First-principles data

When the (0001) surface of AlCrO3 (space group R-3) is calculated with DFT-r2SCAN, the surface energy is 1.83 J/m2.
We ran PBEsol, at the ground state's structure on Gd3H2C3O11 (space group No. 143) and found that its estimated depth of Ce³⁺'s 5d level below the conduction band is 0.79 eV.
When Cu24Ge7Se (space group No. 44) is calculated with DFT-r2SCAN, the bulk modulus is 138 GPa.
When Cs2Pr6MgBr20 (space group No. 225) is calculated with r²SCAN+rVV10 (remark: 4f moments left out), the net magnetic moment is 0.00 μB/atom.
We ran DFT-r2SCAN on the HfCu2 (112) surface (space group No. 139) and found that its work function is 3.48 eV.
We ran r²SCAN+rVV10 on KInSe (space group No. 186) and found that its shear modulus is 11 GPa and its Young's modulus is 28 GPa.
When the LiBiSeI2 (0001) surface (space group No. 156) (alternate slab termination) is calculated with r²SCAN+D4 (remark: may be polar), the surface energy is 0.22 J/m2.
We ran DFT-HSE06 on scheelite-type LuAsO4 and found that its calculated least direct gap is 5.87 eV.
When MgGa2N2 (space group P3m1) is calculated with DFT-r2SCAN, the bulk modulus is 133 GPa.
When the MoGeSi (201) surface (space group No. 62) is calculated with DFT-r2SCAN, the surface energy is 2.16 J/m2.
We ran DFT-r2SCAN on Pd3SnGeSb (space group No. 62) and found that its volume is 18.9 Å³/atom.
We ran DFT-HSE06 on BaCaZr2O6 (space group No. 31) and found that its calculated least direct gap is 5.33 eV and its calculated band gap with spin-orbit coupling is 5.31 eV.
When the Cu2RhSiS4 (001) surface (space group No. 121) is calculated with RPBE, the adsorption energy of H by RPBE is -0.19 eV.
We ran DFT-PBEsol on the V3O (20-1) surface (space group No. 12) and found that its work function is 3.71 eV.
We ran r²SCAN+rVV10 on the tetragonal CsSnI3 (210) surface and found that its surface energy is 0.19 J/m2.
When Ac2SbP (space group No. 194) is calculated with r²SCAN+rVV10, the formation energy is -1.53 eV/atom.
As measured, HgTe (F-43m) has a volume of 33.70 Å³/atom (diffraction). We ran r²SCAN+rVV10 on coloradoite (HgTe) and found that its volume is 34.7 Å³/atom.
We ran r²SCAN+rVV10 on Ca3TeSeS (space group No. 156) and found that its bulk modulus is 52 GPa.
When the Sc2SiAs (010) surface (space group No. 63) is calculated with DFT-r2SCAN, the surface energy is 0.80 J/m2.
We ran DD-r²SCANH with spin-orbit coupling on K2Zn3H8 (space group No. 100) and found that its calculated band gap is 4.72 eV.
We ran DFT-r2SCAN on CaHf2GeO7 (space group No. 63) and found that its bulk modulus is 212 GPa.
We ran DFT-r2SCAN on Sr7EuAg8(AsO4)8 (space group No. 8) and found that its volume is 14.9 Å³/atom.
We ran r²SCAN+rVV10 on the (001) surface of KZr4Ge4Sb2Te2 (space group I4/mmm) and found that its work function is 2.06 eV.
When lithium niobate-type ZnGeO3 is calculated with DFT-r2SCAN, the bulk modulus is 226 GPa.